Simulation summary

LiYMgMoO6 [P21] by HSE06 → calculated minimum direct band gap 4.16 eV
SnNb2O6 [C2/c] by HSE06 → calculated minimum direct band gap 2.63 eV, calculated band gap with SOC 2.50 eV [measured: optical gap 2.3 eV (powder, diffuse reflectance)]
BaSrO2 [R-3m] by HSE06 → calculated minimum direct band gap 3.99 eV
MgHgCd$_2$Se$_4$ [I$\bar{4}$2m, #121] by HSE06 → calculated minimum direct band gap 1.56 eV
wurtzite GaN [P6$_3$mc, #186] by HSE06 → calculated minimum direct band gap 3.20 eV, calculated band gap with SOC 3.19 eV [measured: band gap 3.44 eV (2H, direct), band gap 3.4 eV (wurtzite, at Γ)]
Na$_3$PaO$_4$ [I4/mmm, #139] by HSE06 → calculated minimum direct band gap 5.39 eV, crystal density 5.53 g cm⁻³, energy relative to competing phases -39 meV atom⁻¹
Ag$_2$BiO$_3$ [Pnn2, #34] by HSE06 → calculated minimum direct band gap 1.58 eV [measured: band gap 1.25 eV (orthorhombic Pnn2, ceramic, spectroscopic ellipsometry)]
HgZr$_2$O$_5$ [Cmcm, #63] by HSE06 → calculated minimum direct band gap 3.53 eV, calculated band gap with SOC 3.49 eV, crystal density 6.48 g cm⁻³, energy relative to competing phases 101 meV atom⁻¹